Computed values

| Formula | Space group | System | Functional | Remark | Result | expt. |
|---|---|---|---|---|---|---|
| K2CdSnS4 | I-42m | at 4.5 GPa | DSH | - | theoretical energy gap 4.07 eV | K2CdSnS4 (monoclinic) at ambient pressure: band gap = 2.2 eV |
| Cr5Al | P4/mmm, tetragonal | - | HSE06 | doubtful | total magnetic moment per atom 0.51 μB/atom | - |
| Pd3Se2 | R32, rhombohedral | - | r2SCAN | - | lowest optical-branch frequency at the BZ center (negative for an imaginary mode) 116.4 cm^-1 | - |
| MgZnSeS | P1, triclinic | +2.4% biaxial strain in the (001) plane | r2SCAN | - | strain energy E_s 7.632 meV per atom; average of the two in-plane principal stresses (tension taken as positive) 2.280 GPa | - |
| Lu4SnN2S | P-6m2, hexagonal | - | r²SCAN+SOC | - | formation enthalpy -1.70 eV/atom | - |
| Cu2HgGeS2Te2 | Fmm2, orthorhombic | -0.8% biaxial strain in the (010) plane | HSE06 | - | strain energy E_s 1.038 meV per atom; average of the two in-plane principal stresses (tension taken as positive) -0.850 GPa | - |
| CsRbTeSe | P3m1 | - | r2SCAN | - | formation enthalpy -1.08 eV/atom | - |
| Cu2GeCl6 | R-3, rhombohedral | - | r2SCAN | doubtful | hole eff. mass (directional harmonic avg.) 4.415 mₑ | - |
| MgAg2SiSe4 | I-42m | - | PET-MAD-S 1.6 (machine-learned potential) | - | C44 21.77 GPa; ν_H 0.354; longitudinal sound velocity v_l (polycrystalline) 3.908 km s⁻¹; transverse wave speed c_T in a polycrystalline solid 1.856 km s⁻¹; Θ_D (elastic) 212.3 K | - |
| Ti5W | Cmmm, orthorhombic | - | HSE06 | - | volume per atom 17.0 Å^3/atom | - |
| Cs2LaBiS4 | P2/m, monoclinic | - | r²SCAN+D4 | - | effective mass of electrons 0.41 mₑ | - |
| InPS | P21/m, monoclinic | - | PET-OMat-S (machine-learned potential) | - | lowest optical-branch frequency at the BZ center (negative for an imaginary mode) 33.93 cm^-1 | - |
| Lu2BiAsO8 | C2, monoclinic | - | PBEsol | without LO-TO splitting | highest Γ-point phonon frequency 753 cm^-1 | - |
| Be2Hg2ZnS5 | I-4m2 | -2.4% uniaxial strain along [110] | PBEsol | - | lowest optical-branch frequency at the BZ center (negative for an imaginary mode) 22.56 cm^-1 | - |
| calcium gallate | Fd-3m, cubic | - | r2SCAN | - | calculated density 4.890 g/cc; mean nearest-neighbour distance 2.049 Å; unit cell dimension a 8.713 Å; mean Ca–neighbor distance (4 nearest neighbors) 2.168 Å | - |
| ordered IrSi0.5Ge1.5 | Pm, monoclinic | - | PET-OMat-S (machine-learned potential) | - | transverse wave speed c_T in a polycrystalline solid 2.414 km s⁻¹; Θ_D (elastic) 312.1 K | - |
| CuAu-type copper indium sulfide | - | -0.5% biaxial strain in the (001) plane | PET-MAD-S 1.6+D3(BJ) (machine-learned potential) | without LO-TO splitting | highest Γ-point phonon frequency 314 cm^-1 | unstrained CuInS2 (I-42d): highest zone-centre phonon = 328 cm⁻¹ (infrared spectroscopy) |
| Pb3SeTe2 | Immm | -1% biaxial strain in the (001) plane | HSE06 | - | theoretical minimum direct energy gap 0.881 eV; strain energy E_s 1.841 meV per atom; average of the two in-plane principal stresses (tension taken as positive) -0.912 GPa | - |
| RuPt5 | Cmmm, orthorhombic | - | HSE06 | without LO-TO splitting | highest Γ-point phonon frequency 199 cm^-1 | - |
| Ge6S5Te | C2/m, monoclinic | - | HSE06 | - | theoretical minimum direct energy gap 0.296 eV | - |
| HfIrRhNi | Pmmm, orthorhombic | - | LDA | - | theoretical energy gap 0.00 eV | - |
| Pt3Pd3GeSi2 | P-62m, hexagonal | - | r2SCAN | - | formation enthalpy -0.64 eV/atom | - |
| MgSbS2I | C2/m | - | PBEsol | - | bulk modulus B 40 GPa | - |
| MgAlIn2 | I-4m2, tetragonal | - | r2SCAN | without LO-TO splitting | highest Γ-point phonon frequency 196 cm^-1 | - |